Simulation summary

Formula; Space group; Case; experimental value; Functional; Calculated widest gap near the Fermi level [eV]; Calculated gap between filled and empty levels [eV]
tetragonal CaAl2S4 (calcium thioaluminate); #97; K_Ca, 1/4 substitution; CaAl2S4 (Fddd): optical gap 4.83 eV (at 13 K, by optical absorption, on a single crystal); r2SCAN meta-GGA; 4.076; 0.000